Relaxed structures from a DFT study of Nb on Mg's site in MgAl2O4 (Fd-3m)

They can include metastable forms and reference structures, such as a clean host or a free molecule. Learned potentials proposed many of the starting structures, and made any amorphous part.

A periodic cell (Al24Mg11NbO48, charge +3), relaxed in DD-RSH-CAM:
84
Lattice="-8.0847 -4.0424 4.0424 -4.0424 4.0424 8.0847 -4.0424 8.0847 -4.0424" pbc="T T T"
Al -4.035 5.942 -2.023
O -5.906 6.201 -1.931
O -4.124 6.211 -0.157
O -5.909 7.988 -0.152
Al -2.12 2.01 0.001
O -10.063 3.993 -0.039
Al -7.978 4.049 -0.003
Al -6.033 6.076 -0.021
O -3.948 1.895 0.121
O -6.142 4.174 0.101
O -7.964 5.954 0.105
Mg -7.078 1.009 1.02
Nb -11.117 5.055 1.007
Mg -7.074 9.096 1.001
O -3.946 0.117 1.9
O -10.22 1.888 1.902
O -2.12 1.891 1.894
O -7.974 4.18 1.885
O -6.139 5.959 1.88
Al -2.117 -0.002 2.013
Al -4.059 2.027 2.025
Al -6.034 4.04 2.019
Al -7.975 6.067 2.009
O -5.957 2.145 2.131
O -4.145 3.923 2.119
O -12.162 3.994 2.06
O -10.063 6.114 2.057
O -8.227 7.937 2.114
O -8.183 -0.155 2.165
Mg -5.053 -0.991 3.01
Mg -9.081 3.038 3.042
Mg -5.031 7.053 3.028
O -9.958 -0.155 3.939
O -4.156 2.135 3.923
O -5.941 3.945 3.914
O -8.235 6.152 3.888
O -10.008 7.937 3.896
O -8.127 -1.979 3.995
Al -8.083 0.104 4.04
Al -6.056 2.049 4.027
Al -4.045 4.033 4.016
Al -8.094 8.047 4.028
Al -12.126 4.049 4.144
O -10.237 4.18 4.149
Al -10.114 6.067 4.148
O -6.189 0.11 4.161
O -7.966 1.936 4.157
O -12.017 5.955 4.159
O -6.178 8.141 4.159
O -7.962 9.97 4.161
Mg -11.103 1.009 5.044
Mg -7.072 5.047 5.05
Mg -11.121 9.096 5.049
O -7.961 0.109 5.933
O -6.185 1.934 5.938
O -7.963 8.141 5.945
O -12.022 4.174 5.98
O -3.914 4.159 5.959
O -10.242 5.959 5.984
Al -6.067 0.104 6.055
Al -8.095 2.049 6.067
Al -10.104 4.04 6.089
Al -12.143 6.076 6.089
Al -6.048 8.042 6.074
O -9.991 2.145 6.166
O -8.208 3.945 6.182
O -5.912 6.145 6.211
O -14.054 6.201 6.216
O -12.274 7.988 6.213
Mg -9.112 -0.992 7.069
Mg -5.064 3.022 7.058
Mg -9.094 7.053 7.092
O -8.199 2.135 7.967
O -10.004 3.923 7.977
O -12.279 6.211 7.998
Al -10.098 2.027 8.063
Al -8.107 4.033 8.078
Al -14.146 5.943 8.087
O -10.222 0.117 8.176
O -12.002 1.895 8.174
O -6.164 4.159 8.208
Al -10.109 -0.002 10.004
O -10.229 1.89 10.003
Al -12.121 2.01 10.003

A periodic cell (Al24Mg11NbO48, charge +2, net moment 1 μB), relaxed in DD-RSH-CAM:
84
Lattice="-8.0847 -4.0424 4.0424 -4.0424 4.0424 8.0847 -4.0424 8.0847 -4.0424" pbc="T T T"
Al -4.044 5.974 -2.019
O -5.931 6.18 -1.919
O -10.021 3.919 -0.084
O -4.142 6.184 -0.137
O -5.925 7.973 -0.141
Al -2.082 2.026 0.001
Al -8.02 4.032 -0.002
Al -6.051 6.063 -0.012
O -3.935 1.904 0.118
O -6.162 4.16 0.108
O -7.979 5.945 0.108
Mg -7.071 1.01 1.014
Nb -11.119 5.051 1.003
Mg -7.07 9.091 0.998
O -3.932 0.12 1.899
O -10.222 1.897 1.901
O -2.111 1.896 1.899
O -7.984 4.169 1.893
O -6.16 5.952 1.889
Al -2.079 -0.009 2.013
Al -4.048 2.028 2.024
Al -6.047 4.04 2.021
Al -8.019 6.071 2.011
O -8.192 -0.127 2.148
O -5.952 2.142 2.134
O -12.207 3.919 2.102
O -4.148 3.926 2.128
O -10.024 6.181 2.099
O -8.211 7.958 2.123
Mg -5.043 -0.989 3.011
Mg -9.081 3.025 3.041
Mg -5.039 7.059 3.026
O -9.974 -0.127 3.931
O -4.153 2.138 3.926
O -5.943 3.941 3.921
O -8.223 6.162 3.899
O -9.999 7.958 3.911
O -8.166 -1.901 3.956
Al -8.086 0.08 4.036
Al -6.056 2.04 4.032
Al -4.045 4.041 4.029
Al -8.09 8.062 4.033
Al -12.124 4.032 4.103
O -10.23 4.169 4.138
O -12.015 5.945 4.144
Al -10.111 6.071 4.103
O -6.182 0.111 4.158
O -7.964 1.928 4.158
O -6.179 8.159 4.157
O -7.965 9.981 4.158
Mg -11.109 1.01 5.051
Mg -7.072 5.055 5.05
Mg -11.124 9.091 5.052
O -7.965 0.111 5.94
O -6.183 1.925 5.94
O -7.966 8.159 5.943
O -12.014 4.16 5.96
O -3.919 4.163 5.967
O -10.233 5.953 5.963
Al -6.062 0.078 6.061
Al -8.09 2.04 6.066
Al -10.101 4.04 6.075
Al -12.135 6.063 6.072
Al -6.055 8.062 6.068
O -9.988 2.142 6.17
O -8.201 3.941 6.179
O -14.042 6.18 6.192
O -5.923 6.162 6.199
O -12.263 7.973 6.198
Mg -9.111 -0.989 7.079
Mg -5.064 3.018 7.058
Mg -9.096 7.059 7.083
O -8.196 2.138 7.969
O -9.995 3.926 7.975
O -12.259 6.184 7.98
Al -10.099 2.028 8.074
Al -8.093 4.041 8.078
Al -14.142 5.974 8.078
O -10.224 0.12 8.191
O -12.004 1.904 8.188
O -6.155 4.163 8.203
Al -10.109 -0.009 10.043
O -10.224 1.896 10.011
Al -12.121 2.026 10.041

A periodic cell (Al24Mg11NbO48, charge +1, net moment 2 μB), relaxed in DD-RSH-CAM:
84
Lattice="-8.0847 -4.0424 4.0424 -4.0424 4.0424 8.0847 -4.0424 8.0847 -4.0424" pbc="T T T"
Al -4.052 6.021 -2.013
O -5.956 6.172 -1.904
O -9.954 3.893 -0.152
O -4.161 6.171 -0.111
O -5.956 7.964 -0.111
Al -2.064 2.032 -0.014
Al -8.039 4.029 -0.013
Al -6.063 6.06 0
O -3.934 1.905 0.112
O -6.169 4.154 0.115
O -7.982 5.942 0.117
Mg -7.067 1.009 1.004
Nb -11.118 5.05 1.005
Mg -7.074 9.095 1.007
O -3.931 0.119 1.898
O -10.224 1.921 1.898
O -2.121 1.903 1.899
O -7.98 4.158 1.901
O -6.169 5.944 1.905
Al -2.062 -0.01 2.028
Al -4.044 2.025 2.021
Al -6.058 4.036 2.023
Al -8.041 6.071 2.03
O -8.203 -0.106 2.126
O -5.949 2.133 2.135
O -4.154 3.923 2.134
O -8.192 7.976 2.138
O -12.275 3.893 2.168
O -9.957 6.209 2.166
Mg -5.039 -1 3.016
Mg -9.081 3.019 3.042
Mg -5.05 7.071 3.029
O -8.233 -1.872 3.89
O -9.997 -0.106 3.919
O -4.155 2.133 3.926
O -5.947 3.926 3.927
O -8.193 6.18 3.93
O -9.984 7.975 3.93
Al -8.093 0.041 4.03
Al -6.058 2.021 4.035
Al -4.046 4.039 4.037
Al -8.082 8.085 4.04
Al -12.135 4.029 4.083
O -10.222 4.158 4.142
O -12.006 5.942 4.141
Al -10.093 6.071 4.082
O -6.179 0.098 4.157
O -7.964 1.909 4.159
O -6.177 8.193 4.153
O -7.965 10.006 4.158
Mg -7.073 5.049 5.05
Mg -11.115 9.095 5.048
Mg -11.118 1.009 5.056
O -7.966 0.098 5.943
O -6.181 1.908 5.942
O -7.97 8.193 5.945
O -12.008 4.153 5.953
O -3.924 4.16 5.959
O -10.217 5.944 5.953
Al -6.053 0.038 6.069
Al -8.087 2.021 6.065
Al -10.099 4.036 6.064
Al -12.123 6.06 6.059
Al -6.064 8.087 6.059
O -9.987 2.133 6.173
O -8.196 3.926 6.175
O -14.026 6.172 6.167
O -5.953 6.182 6.169
O -12.233 7.964 6.167
Mg -9.107 -1 7.083
Mg -5.065 3.02 7.057
Mg -9.093 7.071 7.073
O -8.196 2.133 7.967
O -9.988 3.923 7.969
O -12.234 6.171 7.962
Al -10.102 2.025 8.078
Al -8.086 4.039 8.076
Al -14.136 6.021 8.07
O -10.224 0.119 8.192
O -12.01 1.905 8.189
O -6.163 4.16 8.199
O -10.223 1.903 10.002
Al -10.095 -0.01 10.061
Al -12.137 2.032 10.059

A periodic cell (Al24Mg11NbO48, net moment 3 μB), relaxed in DD-RSH-CAM:
84
Lattice="-8.0847 -4.0424 4.0424 -4.0424 4.0424 8.0847 -4.0424 8.0847 -4.0424" pbc="T T T"
Al -4.058 6.08 -2.025
O -5.971 6.169 -1.906
O -9.94 3.836 -0.185
O -4.171 6.171 -0.103
O -5.97 7.974 -0.1
Al -2.089 2.04 -0.015
Al -8.043 4.039 -0.029
Al -6.059 6.074 -0.006
O -3.961 1.912 0.113
O -6.171 4.15 0.117
O -7.926 5.952 0.114
Nb -10.966 5.219 0.845
Mg -7.068 1.018 0.999
Mg -7.088 9.108 0.99
O -3.967 0.107 1.918
O -10.226 1.921 1.891
O -2.163 1.912 1.902
O -7.998 4.175 1.892
O -6.171 5.948 1.916
Al -2.048 -0.004 2.03
Al -4.065 2.015 2.027
Al -6.068 4.049 2.017
Al -8.044 6.095 2.026
O -8.215 -0.089 2.114
O -5.969 2.153 2.132
O -4.171 3.93 2.132
O -8.194 8.001 2.132
O -12.308 3.89 2.178
O -9.943 6.251 2.23
Mg -9.116 3.046 3.023
Mg -5.057 7.093 3.013
Mg -5.121 -1.06 3.084
O -8.321 -1.841 3.866
O -10.025 -0.081 3.911
O -4.174 2.156 3.929
O -5.966 3.94 3.926
O -8.185 6.208 3.938
O -9.988 8.012 3.937
Al -8.111 0.06 4.019
Al -6.079 2.048 4.037
Al -12.141 4.048 4.031
Al -4.058 4.049 4.027
Al -8.092 8.108 4.043
O -12.012 5.963 4.147
Al -10.1 6.091 4.079
O -6.181 8.207 4.142
O -7.971 10.007 4.144
O -6.194 0.183 4.153
O -7.997 1.939 4.158
O -10.223 4.173 4.151
Mg -7.091 5.06 5.048
Mg -11.129 9.12 5.044
Mg -11.138 1.018 5.056
O -7.976 0.109 5.933
O -12.011 4.164 5.937
O -10.22 5.963 5.947
O -7.98 8.218 5.941
O -6.198 1.94 5.955
O -3.934 4.176 5.957
Al -12.13 6.064 6.045
Al -6.056 0.063 6.069
Al -8.101 2.04 6.059
Al -10.113 4.05 6.052
O -14.027 6.171 6.139
O -5.983 6.203 6.15
Al -6.087 8.106 6.054
O -10.004 2.14 6.167
O -8.214 3.939 6.174
O -12.234 7.976 6.151
Mg -9.108 -1.015 7.062
Mg -5.067 3.049 7.08
Mg -9.097 7.091 7.062
O -12.222 6.168 7.944
O -8.214 2.139 7.952
O -10.006 3.934 7.953
Al -10.118 2.03 8.06
Al -8.107 4.041 8.092
Al -14.141 6.031 8.06
O -10.239 0.111 8.17
O -12.037 1.909 8.17
O -6.206 4.165 8.196
O -10.235 1.912 9.925
Al -10.096 -0.003 10.046
Al -12.154 2.05 10.049

A periodic cell (Al24Mg11NbO48, charge -1, net moment 4 μB), relaxed in DD-RSH-CAM with forces of up to 0.29 eV/Å left:
84
Lattice="-8.0847 -4.0424 4.0424 -4.0424 4.0424 8.0847 -4.0424 8.0847 -4.0424" pbc="T T T"
Al -4.043 6.068 -2.011
Al -6.074 8.06 -2.004
O -5.961 6.152 -1.887
O -9.987 3.81 -0.256
O -4.155 6.152 -0.08
O -5.957 7.96 -0.085
Al -2.056 2.002 -0.026
Al -8.083 4.045 -0.026
Al -6.046 6.058 0.005
O -3.948 1.885 0.113
O -6.169 4.139 0.122
O -7.901 5.949 0.121
Mg -7.068 1.006 1
Nb -10.921 5.274 0.991
Mg -7.086 9.095 0.981
O -3.964 0.077 1.925
O -10.214 1.904 1.902
O -2.17 1.883 1.9
O -7.983 4.167 1.898
O -6.164 5.939 1.927
Al -4.058 1.991 2.022
Al -6.067 4.033 2.008
Al -8.038 6.094 2.048
O -8.204 -0.109 2.106
O -5.96 2.138 2.12
O -4.165 3.912 2.118
O -12.305 3.857 2.206
O -8.17 8.009 2.154
O -9.882 6.29 2.349
Mg -9.123 3.052 3.015
Mg -5.055 7.081 3.025
Mg -5.143 -1.098 3.113
O -8.325 -1.919 3.781
O -10 -0.114 3.92
O -4.167 2.135 3.912
O -5.96 3.924 3.909
Al -8.082 -0.002 4.021
Al -6.076 2.042 4.034
Al -12.126 4.039 4.047
Al -4.042 4.023 4.009
O -8.145 6.213 3.985
O -9.965 8.035 3.987
Al -10.076 6.097 4.13
Al -8.075 8.105 4.066
O -6.167 8.205 4.149
O -6.179 0.199 4.154
O -7.988 1.933 4.151
O -10.206 4.163 4.186
O -11.991 5.949 4.187
O -7.963 9.991 4.162
Mg -11.11 0.993 5.061
Mg -7.077 5.028 5.051
Mg -11.131 9.12 5.065
O -7.963 0.139 5.939
O -3.938 4.134 5.894
O -6.176 1.945 5.962
O -11.997 4.147 5.961
O -10.205 5.949 5.981
O -7.964 8.212 5.968
Al -6.041 0.058 6.092
Al -8.088 2.03 6.054
Al -10.105 4.032 6.07
O -14.012 6.128 6.122
Al -12.128 6.052 6.062
O -5.997 6.194 6.124
Al -6.068 8.09 6.055
O -9.994 2.128 6.171
O -8.205 3.922 6.181
O -12.225 7.96 6.154
Mg -9.045 -1.074 7.02
Mg -5.024 3.059 7.1
Mg -9.082 7.084 7.082
O -8.208 2.125 7.958
O -10 3.915 7.962
O -12.228 6.165 7.957
O -10.213 0.077 8.144
Al -10.105 1.999 8.058
Al -8.101 4.017 8.1
Al -14.148 6.039 8.058
O -12.022 1.887 8.156
O -6.21 4.134 8.203
O -10.228 1.878 9.912
Al -10.102 -0.035 10.042
Al -12.147 2.008 10.047

A periodic cell (Al24Mg11NbO48, charge -2, net moment 3 μB), relaxed in DD-RSH-CAM with forces of up to 0.11 eV/Å left:
84
Lattice="-8.0847 -4.0424 4.0424 -4.0424 4.0424 8.0847 -4.0424 8.0847 -4.0424" pbc="T T T"
Al -4.035 6.069 -2.001
O -5.978 6.135 -1.861
O -9.953 3.865 -0.183
O -4.151 6.162 -0.087
O -5.972 7.959 -0.087
Al -2.079 1.904 -0.015
Al -8.101 4.051 -0.011
Al -6.069 6.06 0.009
O -3.99 1.868 0.11
O -6.191 4.154 0.116
O -7.958 5.956 0.132
Nb -11.217 5.456 0.908
Mg -7.096 0.974 1.046
Mg -7.096 9.141 0.978
O -2.233 1.825 1.902
O -10.177 1.886 1.945
O -7.981 4.176 1.913
O -6.171 5.956 1.911
Al -2.11 -0.055 2.05
O -4.079 0.074 1.976
Al -4.098 1.97 2.011
Al -6.074 4.04 2.004
Al -8.052 6.108 2.038
Al -10.066 -0.033 2.057
O -5.989 2.154 2.124
O -4.173 3.918 2.067
O -8.166 -0.218 2.167
O -12.306 3.866 2.169
O -9.883 6.305 2.239
O -8.122 8.036 2.196
Mg -9.075 3.032 3.047
Mg -5.049 7.085 3.025
Mg -5.247 -1.083 3.141
O -8.572 -2.84 3.55
O -4.139 2.159 3.856
O -5.943 3.958 3.885
Al -3.971 4.005 3.934
O -9.956 -0.218 3.957
Al -12.134 4.051 4.022
O -8.166 6.209 3.956
O -9.926 8.036 4
Al -6.029 2.106 4.084
O -10.209 4.176 4.141
Al -10.084 6.108 4.071
Al -8.04 8.119 4.082
Al -7.928 -0.071 4.194
O -7.937 1.928 4.186
O -11.99 5.956 4.164
O -6.14 8.222 4.174
O -7.933 10.023 4.189
O -5.998 0.321 4.274
Mg -11.077 0.974 5.027
Mg -7.094 5.029 5.029
Mg -11.144 9.141 5.027
O -3.827 3.989 5.727
O -12.006 4.154 5.932
O -6.106 2.088 6.016
Al -10.119 4.04 6.049
O -10.211 5.955 5.951
O -7.949 8.222 5.982
Al -5.98 0.167 6.143
O -7.849 0.322 6.125
Al -8.038 2.106 6.094
O -9.998 2.154 6.133
O -13.984 6.135 6.145
Al -12.114 6.06 6.053
O -6.04 6.204 6.081
O -8.237 3.958 6.179
O -12.21 7.959 6.151
Mg -8.981 -1.083 6.876
Mg -9.098 7.085 7.073
Mg -4.96 3.263 7.163
O -10.056 3.918 7.95
O -10.146 0.074 8.043
Al -10.111 1.97 8.025
O -8.266 2.159 7.984
O -12.209 6.162 7.971
O -12.013 1.868 8.133
Al -14.123 6.069 8.088
Al -8.188 4.005 8.151
O -6.395 3.99 8.295
O -10.221 1.824 9.891
Al -10.073 -0.055 10.013
Al -12.138 1.904 10.043

A periodic cell (Al24Mg11NbO48, charge -3, net moment 4 μB), relaxed in DD-RSH-CAM with forces of up to 0.12 eV/Å left:
84
Lattice="-8.0847 -4.0424 4.0424 -4.0424 4.0424 8.0847 -4.0424 8.0847 -4.0424" pbc="T T T"
Al -4.038 6.1 -2.005
Al -6.149 8.036 -1.978
O -5.976 6.14 -1.837
O -9.922 3.878 -0.193
O -4.151 6.181 -0.072
O -5.975 7.972 -0.07
Al -2.034 1.953 0.005
Al -8.092 4.067 -0.007
Al -6.063 6.074 0.024
O -3.974 1.871 0.111
O -6.175 4.165 0.124
O -7.946 5.964 0.14
Nb -11.283 5.482 0.835
Mg -7.077 1.001 1.031
Mg -7.093 9.172 0.989
O -2.255 1.828 1.921
O -10.186 1.922 1.932
O -7.959 4.185 1.921
O -6.164 5.968 1.925
Al -10.08 0.012 2.039
O -4.106 0.078 1.988
Al -4.103 1.967 2.013
Al -6.065 4.053 2.015
Al -8.06 6.115 2.047
O -8.186 -0.153 2.114
O -5.987 2.171 2.122
O -4.171 3.931 2.074
Al -10.024 8.222 2.094
O -12.311 3.878 2.197
O -8.114 8.053 2.195
O -9.859 6.314 2.26
Mg -9.083 3.061 3.035
Mg -5.047 7.102 3.043
Mg -5.27 -1.091 3.158
O -4.144 2.153 3.845
O -10.007 -0.154 3.927
O -5.934 3.966 3.897
Al -3.949 3.998 3.942
Al -12.125 4.067 4.027
O -8.146 6.23 3.97
O -9.922 8.052 4.004
Al -6.027 2.113 4.093
Al -10.07 6.114 4.058
Al -8.041 8.144 4.076
Al -7.944 -0.065 4.182
O -7.938 1.949 4.182
O -10.195 4.184 4.16
O -11.976 5.964 4.172
O -6.146 8.263 4.153
O -7.936 10.045 4.182
O -5.997 0.332 4.281
Mg -11.086 1 5.04
Mg -7.075 5.053 5.04
Mg -11.131 9.166 5.025
O -3.762 3.903 5.705
O -11.992 4.163 5.944
O -6.106 2.101 6.01
O -10.192 5.968 5.955
O -6.064 6.289 6.036
Al -14.1 8.034 5.97
O -7.964 8.261 5.971
O -7.836 0.337 6.127
Al -8.022 2.116 6.092
O -9.991 2.171 6.132
Al -10.102 4.053 6.053
O -13.949 6.136 6.144
Al -12.093 6.074 6.056
O -12.19 7.973 6.143
O -8.218 3.97 6.185
Mg -8.956 -1.09 6.847
Mg -9.072 7.102 7.074
Mg -4.96 3.269 7.15
O -4.637 5.165 7.456
O -10.043 3.93 7.947
O -10.126 0.082 8.008
Al -10.101 1.968 8.015
O -8.265 2.161 7.978
O -12.188 6.182 7.968
O -12.008 1.869 8.142
Al -14.122 6.099 8.079
Al -8.172 4.006 8.166
O -6.401 3.937 8.349
O -10.209 1.827 9.864
Al -12.128 1.97 10.061

A periodic cell (Al24Mg11NbO48, charge -3), relaxed in DD-RSH-CAM with forces of up to 0.17 eV/Å left:
84
Lattice="-8.0847 -4.0424 4.0424 -4.0424 4.0424 8.0847 -4.0424 8.0847 -4.0424" pbc="T T T"
Al -4.036 6.091 -2.014
O -5.985 6.125 -1.86
O -9.94 3.868 -0.199
O -4.164 6.17 -0.087
O -5.986 7.948 -0.074
Al -8.111 4.06 -0.021
Al -6.074 6.061 0.009
O -3.984 1.885 0.135
Al -1.934 1.962 0.121
O -6.193 4.159 0.12
O -7.96 5.959 0.135
Nb -11.28 5.667 0.838
Mg -7.071 1.007 1.011
Mg -7.107 9.152 0.961
O -10.2 1.921 1.916
O -7.979 4.189 1.914
O -6.172 5.968 1.918
O -4.136 0.057 1.979
O -2.331 1.799 2
Al -4.137 1.96 2.026
Al -6.077 4.057 2.018
Al -8.051 6.11 2.031
O -8.19 -0.096 2.108
Al -2.125 -0.059 2.068
Al -10.057 -0.001 2.06
O -6.007 2.176 2.135
O -4.194 3.939 2.074
O -12.316 3.868 2.177
O -9.915 6.293 2.202
O -8.128 8.034 2.192
Mg -9.083 3.042 3.034
Mg -5.028 7.091 3.039
Mg -5.328 -1.112 3.137
O -8.505 -3.028 3.609
O -10.006 -0.093 3.927
O -4.175 2.178 3.874
O -5.952 3.987 3.9
Al -3.961 4.032 3.941
Al -12.138 4.06 4.006
O -8.165 6.204 3.953
O -9.925 8.034 3.988
Al -7.983 -0.042 4.137
Al -6.034 2.124 4.093
O -10.203 4.189 4.138
Al -10.086 6.11 4.066
Al -8.038 8.121 4.079
O -7.934 1.952 4.183
O -11.982 5.959 4.157
O -6.149 8.219 4.166
O -7.946 10.012 4.171
O -5.985 0.338 4.308
Mg -11.106 1.007 5.046
Mg -11.156 9.152 5.01
Mg -7.033 5.089 5.084
O -3.783 3.991 5.721
O -11.997 4.159 5.924
O -10.199 5.969 5.945
O -6.097 2.127 6.02
Al -10.099 4.057 6.039
Al -12.108 6.061 6.043
O -7.95 8.219 5.968
Al -5.971 0.223 6.146
O -7.81 0.338 6.13
Al -8.024 2.125 6.082
O -9.982 2.176 6.11
O -13.977 6.124 6.132
O -12.191 7.948 6.131
O -8.216 3.988 6.165
O -5.934 6.223 6.184
Mg -8.981 -1.112 6.789
Mg -9.078 7.091 7.089
Mg -4.952 3.251 7.164
O -8.242 2.179 7.942
O -10.042 3.939 7.923
O -10.137 0.057 7.98
Al -10.091 1.959 7.98
O -12.203 6.17 7.953
O -11.981 1.884 8.132
Al -14.13 6.091 8.081
Al -8.176 4.032 8.155
O -6.396 3.994 8.333
O -10.118 1.799 9.785
Al -10.05 -0.059 9.992
Al -11.995 1.966 10.183

A periodic cell (Al24Mg11NbO48, charge -3), relaxed in DD-RSH-CAM with forces of up to 0.13 eV/Å left:
84
Lattice="-8.0847 -4.0424 4.0424 -4.0424 4.0424 8.0847 -4.0424 8.0847 -4.0424" pbc="T T T"
Al -4.035 6.089 -2.011
O -5.983 6.131 -1.855
O -9.944 3.871 -0.2
O -4.157 6.175 -0.087
O -5.981 7.955 -0.076
Al -8.106 4.064 -0.018
Al -6.071 6.065 0.011
O -3.981 1.879 0.128
Al -1.976 1.949 0.081
O -6.188 4.161 0.119
O -7.955 5.962 0.133
Nb -11.259 5.589 0.857
Mg -7.079 0.999 1.024
Mg -7.104 9.158 0.966
O -10.191 1.914 1.925
O -7.979 4.187 1.913
O -6.17 5.969 1.918
O -4.132 0.063 1.985
O -2.308 1.805 1.972
Al -4.126 1.962 2.022
Al -6.076 4.056 2.014
Al -8.054 6.114 2.032
O -8.185 -0.135 2.116
Al -2.13 -0.057 2.067
Al -10.059 -0.011 2.058
O -6.002 2.175 2.129
O -4.187 3.938 2.071
O -12.317 3.872 2.173
O -9.896 6.301 2.221
O -8.12 8.043 2.197
Mg -9.077 3.038 3.04
Mg -5.034 7.093 3.041
Mg -5.331 -1.105 3.157
O -8.562 -2.965 3.553
O -9.999 -0.134 3.932
O -4.161 2.178 3.864
O -5.95 3.986 3.894
Al -3.955 4.024 3.937
Al -12.135 4.064 4.011
O -8.164 6.214 3.953
O -9.92 8.043 3.996
Al -6.031 2.132 4.094
O -10.204 4.187 4.138
Al -10.085 6.114 4.063
Al -8.035 8.128 4.082
Al -7.944 -0.076 4.174
O -7.931 1.948 4.186
O -11.984 5.962 4.162
O -6.146 8.233 4.163
O -7.94 10.024 4.176
O -5.974 0.356 4.311
Mg -11.093 0.999 5.038
Mg -11.151 9.158 5.013
Mg -7.055 5.077 5.062
O -3.78 3.976 5.716
O -11.998 4.16 5.929
O -10.199 5.969 5.947
O -6.097 2.136 6.02
Al -10.103 4.056 6.041
Al -12.105 6.064 6.046
O -7.953 8.233 5.971
O -7.806 0.355 6.142
Al -8.023 2.132 6.086
O -9.988 2.175 6.116
O -13.971 6.131 6.134
O -5.987 6.232 6.131
O -12.193 7.955 6.136
Al -5.966 0.213 6.151
O -8.223 3.986 6.167
Mg -8.96 -1.105 6.786
Mg -9.076 7.093 7.083
Mg -4.951 3.264 7.165
O -10.046 3.938 7.929
O -10.131 0.064 7.985
Al -10.095 1.962 7.99
O -8.253 2.178 7.955
O -12.204 6.175 7.96
O -11.989 1.878 8.136
Al -14.128 6.089 8.082
Al -8.18 4.024 8.161
O -6.401 3.978 8.336
O -10.145 1.805 9.809
Al -10.05 -0.057 9.987
Al -12.036 1.95 10.14

A periodic cell (Al24Mg11NbO48, charge -3, net moment 2 μB), relaxed in DD-RSH-CAM with forces of up to 0.22 eV/Å left:
84
Lattice="-8.0847 -4.0424 4.0424 -4.0424 4.0424 8.0847 -4.0424 8.0847 -4.0424" pbc="T T T"
Al -4.033 6.085 -1.997
Al -6.163 8.009 -1.896
O -5.974 6.123 -1.815
O -9.97 3.894 -0.194
O -4.141 6.148 -0.059
Al -8.11 4.064 -0.014
Al -6.063 6.044 0.046
O -5.972 7.925 -0.018
O -6.186 4.15 0.128
O -7.972 5.956 0.139
O -3.963 1.865 0.177
Al -1.791 1.979 0.391
Nb -11.3 5.496 0.809
Mg -7.078 1 1.007
Mg -7.102 9.169 0.976
O -10.195 1.905 1.928
O -7.998 4.176 1.909
O -6.192 5.95 1.932
O -4.118 0.035 2.001
Al -4.154 1.938 2.043
Al -6.084 4.041 2.014
Al -8.089 6.106 2.03
O -8.147 -0.149 2.123
O -6.014 2.16 2.126
O -4.179 3.915 2.065
O -2.354 1.792 2.152
O -12.305 3.867 2.233
O -9.937 6.293 2.212
O -8.149 8.047 2.181
Mg -9.088 3.032 3.041
Mg -5.298 -1.091 3.147
Mg -5.08 7.08 3.07
O -10.018 -0.22 3.882
O -4.196 2.16 3.881
O -5.963 3.961 3.87
Al -3.937 3.997 3.906
O -8.201 6.218 3.927
O -9.932 8.049 3.991
Al -6.043 2.125 4.099
Al -12.12 4.04 4.061
Al -10.089 6.113 4.062
Al -8.05 8.15 4.064
O -6.174 8.323 4.086
Al -7.921 -0.066 4.196
O -7.945 1.938 4.19
O -10.193 4.178 4.166
O -11.973 5.952 4.19
O -7.972 10.071 4.183
O -6.001 0.341 4.288
Mg -11.06 0.968 5.039
Mg -7.089 5.06 4.993
Mg -11.128 9.157 5.04
O -5.901 6.317 5.646
O -3.794 3.953 5.677
O -7.953 8.226 5.948
O -6.11 2.126 6.021
O -11.992 4.155 5.964
O -10.189 5.974 5.964
Al -5.979 0.182 6.143
O -7.817 0.335 6.131
Al -8.015 2.126 6.097
O -9.947 2.167 6.117
Al -10.088 4.06 6.065
Al -12.104 6.072 6.063
O -13.972 6.163 6.126
O -8.19 3.992 6.189
O -12.206 7.98 6.152
Mg -8.939 -1.118 6.861
Mg -4.973 3.325 7.137
Mg -9.036 7.08 7.108
O -10.018 3.935 7.939
O -10.099 0.079 8.014
O -11.932 1.861 8.038
Al -10.064 1.978 8.001
O -8.215 2.19 7.979
O -12.214 6.195 7.963
Al -14.153 6.113 8.066
Al -8.122 4.046 8.175
O -6.319 4.021 8.423
O -10.22 1.837 9.85
Al -12.175 1.982 9.915
Al -10.073 -0.035 9.983
Al -14.097 4.014 10.084
O -12.673 1.249 11.444
